We ran MACE-MPA-0 (machine-learned potential) on TiGa3 [#221] and found that its Hill shear modulus is 47.90 GPa, its E_Hill is 125.1 GPa, its elastic stiffness constant C11 is 170.9 GPa, its elastic stiffness constant C12 is 75.39 GPa, its elastic stiffness constant C44 is 48.01 GPa and its VRH Poisson's ratio is 0.306.
When Hf2N2Se [#194] is calculated with HSE, the calculated minimum direct energy gap is 2.823 eV.
We ran HSE on KYS2 [#194] and found that its calculated electronic band gap is 3.38 eV. Experimentally, KYS2 (R-3m) has a band gap of 4.01 eV (doped, band edge in photoluminescence excitation).
We ran HSE on Mg6Pd2AlGa [#25] (uniaxial strain ε = -0.5% along [010]) and found that its mean atomic volume is 19.2 Å³ per atom.
When Pt5Ni4Cu [P4/mmm] is calculated with PET-OMat-S (machine-learned potential), the softest optical mode frequency at q = 0 (negative if unstable) is 41.99 cm-1.
We ran GGA-PBEsol on AgGa2S3Br [#8] and found that its mean atomic volume is 23.4 Å³ per atom.
When RePt6Zn [#123] is calculated with SevenNet-0 (machine-learned potential), the bulk modulus K is 251 GPa.
We ran r2SCAN+rVV10 on tin monoxide (SnO) [#29] (uniaxial strain ε = +1.5% along [100]) and found that its longest O bond length in the first coordination shell is 2.125 Å and its average transverse strain is -0.112 %.